{"compound": "ordered Sn0.75Si0.25O2", "space_group": "Cmmm", "system": "+3% uniaxial strain along [001]", "method": "PBE", "hole effective mass (harmonic mean over directions) [m₀]": 1.605, "elastic strain energy [meV per atom]": 9.609, "σ (uniaxial, tension positive) [GPa]": 8.984}
{"compound": "ordered Cd0.5Zn0.5Se", "space_group": "P3m1", "system": "on the lattice of CdZnS2", "measured": "unstrained Cd0.5Zn0.5Se (alloy, F-43m): band gap = 2.1 eV (experimental value quoted from Adachi's 2009 compilation)", "method": "r2SCAN", "calculated band-gap energy [eV]": 1.6}
{"compound": "AgPtCu6", "space_group": "P-6m2", "method": "PBEsol", "electronic DOS in a window of about ±0.2 eV centered on the Fermi energy [states/eV per atom]": 0.299}
{"compound": "ordered Cs0.5Li0.5TaO3", "space_group": "P4/mmm", "method": "SevenNet-l3i5 (machine-learned potential)", "volume per atom [A^3/atom]": 13}